First-principles data

We ran r2SCAN meta-GGA on LiEuH$_3$ (lithium europium hydride) (space group Pm$\bar{3}$m) and found that its formation energy is -0.6 eV per atom. We ran r2SCAN meta-GGA on HfSbTe (space group Immm) and found that its formation energy is -0.7 eV per atom. We ran r2SCAN+rVV10 on Sb(BF$_4$)F$_4$ (space group P2$_1$/c) and found that its formation energy is -2.6 eV per atom. When Cu$_2$ZnGeTe$_4$ (space group I$\bar{4}$2m) is calculated with r2SCAN+rVV10, the formation energy is -0.2 eV per atom. We ran r2SCAN meta-GGA on NdZnAsO (space group P4/nmm) and found that its formation energy is -2.0 eV per atom. We ran HSE06+D3 on CdSnSbAs (space group Cc) and found that its formation energy is -0.1 eV per atom. When NaPm$_3$Se$_4$ (sodium promethium selenide) (space group Pm$\bar{3}$m) is calculated with r2SCAN+rVV10, the formation energy is -2.1 eV per atom. We ran HSE06+D3 on Na2ZrI6 (space group R-3) and found that its formation energy is -1.2 eV per atom. When kesterite AgCuZnSnS$_4$ is calculated with r2SCAN+rVV10, the formation energy is -0.5 eV per atom. When ScCu$_4$P$_2$ (scandium copper phosphide) (space group P4$_2$/mnm) is calculated with r2SCAN meta-GGA, the formation energy is -0.5 eV per atom. When Li$_2$SnI$_6$ (lithium tin iodide) (space group P$\bar{3}$1c) is calculated with r2SCAN+rVV10, the formation energy is -0.8 eV per atom. We ran r2SCAN0 on Sr$_{26}$InO$_{27}$ (strontium indium oxide) (space group Fm$\bar{3}$m) and found that its formation energy is -2.9 eV per atom. When HfZr4TiSi4 (space group P4/m) is calculated with r2SCAN meta-GGA, the formation energy is -0.9 eV per atom. When Ti$_3$PbB (titanium lead boride) (space group Pm$\bar{3}$m) is calculated with r2SCAN meta-GGA, the formation energy is -0.4 eV per atom. When Dion–Jacobson CsBiNb2O7 is calculated with r2SCAN meta-GGA, the formation energy is -2.5 eV per atom. We ran r2SCAN meta-GGA on Gd3AlO6 (space group Cmc21) and found that its formation energy is -3.6 eV per atom. We ran HSE06+D3 on La2O2Te (space group I4/mmm) and found that its formation energy is -3.3 eV per atom. We ran r2SCAN+rVV10 on LaBi5O9 (space group Cm) and found that its formation energy is -1.7 eV per atom. We ran r2SCAN+rVV10 on ordered Ba$_2$Ge$_{0.5}$Si$_{0.5}$S$_4$ (space group Pmc2$_1$) and found that its formation energy is -1.8 eV per atom. We ran HSE06 hybrid DFT on Li$_2$Al$_2$SiO$_6$ (space group Cc) and found that its formation energy is -2.7 eV per atom. When BaTi2Nb2O6 (space group P4/mmm) is calculated with HSE06 hybrid DFT, the formation energy is -2.7 eV per atom. We ran r2SCAN+U on Sr$_4$Ca$_3$HgCo$_4$(PO$_4$)$_8$ (space group P1) and found that its formation energy is -2.7 eV per atom. We ran HSE06 hybrid DFT on Sr$_2$Pb$_3$O$_8$ (strontium lead oxide) (space group C2/m) and found that its formation energy is -1.5 eV per atom. We ran r2SCAN meta-GGA on CrMnB$_3$ (chromium manganese boride) (space group Cmcm) and found that its formation energy is -0.4 eV per atom. When intermetallic TiGa$_2$ (space group I4$_1$/amd) is calculated with r2SCAN meta-GGA, the formation energy is -0.5 eV per atom. We ran r2SCANh on Ga$_{31}$O$_{45}$(BO$_3$) (space group P1) and found that its formation energy is -2.0 eV per atom. When Ba$_3$Fe$_2$O$_6$ (barium iron oxide) (space group I4/mmm) is calculated with r2SCAN meta-GGA, the formation energy is -2.4 eV per atom. When RhW7S16 (space group Amm2) (no spin) is calculated with HSE06+D3, the formation energy is -0.8 eV per atom. Experiment gives In4Te3 (Pnnm) a formation enthalpy of -235.5 kJ/mol (powder, 298.15 K, bomb calorimetry of the reaction with Te to InTe). We ran r2SCAN meta-GGA on In$_4$Te$_3$ (tetraindium tritelluride) (space group Pnnm) and found that its formation energy is -0.4 eV per atom. We ran r2SCAN meta-GGA on Sr3Ta4O12F2 (space group R-3m) and found that its formation energy is -3.4 eV per atom. We ran r2SCAN+rVV10 on Rb$_2$AuSb (rubidium gold antimonide) (space group Cmcm) and found that its formation energy is -0.6 eV per atom. When Mg2CdS3 (space group Fdd2) is calculated with r2SCAN+rVV10, the formation energy is -1.4 eV per atom.